{"compound": "w-BN", "system": "uniaxial strain ε = -4.5% along [11-20]", "method": "HSE06", "calculated minimum direct band gap [eV]": 9.361, "lab value": "BN (hexagonal (h-BN), P63/mmc): smallest direct gap 6.45 eV (film, doped, 300 K, photocurrent excitation spectroscopy)"}
{"compound": "1T-HfSe2", "space_group": "No. 164", "system": "(0001)-plane biaxial strain: -3.6%, cell clamped out of plane", "method": "HSE06+D3(BJ)", "calculated minimum direct band gap [eV]": 1.835, "lab value": "unstrained HfSe2 (1T, P-3m1): smallest direct gap 2.02 eV (reflectivity)"}